Calculated properties

Experimentally, CdSe (phase not stated) has a band gap of 1.74 eV (bulk material). We ran HSE on B1 CdSe (remark: doubtful) and found that its calculated band gap E_g is 0.4 eV.
We ran HSE on MnRe2O8 (P-3m1) (+1.5% biaxial strain in the (0001) plane) (remark: not the ground state) and found that its calculated band gap E_g is 3.6 eV.
When Na₂SrBe₂F₈ (R-3m) (shear strain of +2.4% between the [11-20] and [1-100] directions) is calculated with DD-PBE0, the calculated band gap E_g is 13.0 eV.
We ran HSEsol on AgCd₂AlSe₄ (P1) (ordering with P1 symmetry, 50% of pairs unlike) and found that its calculated band gap E_g is 1.0 eV.
We ran vdW-DF on ordered Tl₂Se₂.₅Te₀.₅ (I4/m) and found that its calculated band gap E_g is 0.0 eV.
Measurements on unstrained Hf3Ge2 (P4/mbm) find a band gap of 0 eV (metallic, no gap). When Hf₃Ge₂ (P4/mbm) (-3.6% biaxial strain parallel to (001)) is calculated with HSEsol+SOC, the calculated band gap E_g is 0.0 eV.
When HfNiGe2 (Pmn21) (-1.5% biaxial strain in the (100) plane) is calculated with r²SCAN, the calculated band gap E_g is 0.0 eV.
When AgTePSe (R3m) is calculated with HSEsol, the calculated band gap E_g is 0.3 eV.
We ran r²SCAN on ordered In₀.₈₇₅Al₀.₁₂₅Sb (Pmm2) and found that its calculated band gap E_g is 0.0 eV.
We ran HSE on ordered Zr₀.₇₅Ti₀.₂₅Se₂ (Cmmm) (uniaxial [010] strain of +1.5%) and found that its calculated band gap E_g is 0.5 eV.
When Ba₂CdSb₂ (Cmc2₁) is calculated with HSE, the calculated band gap E_g is 1.0 eV.
We ran GGA-PBEsol on Cu₂ZnGeSTe₃ (Amm2) (at 3 GPa) and found that its calculated band gap E_g is 0.0 eV.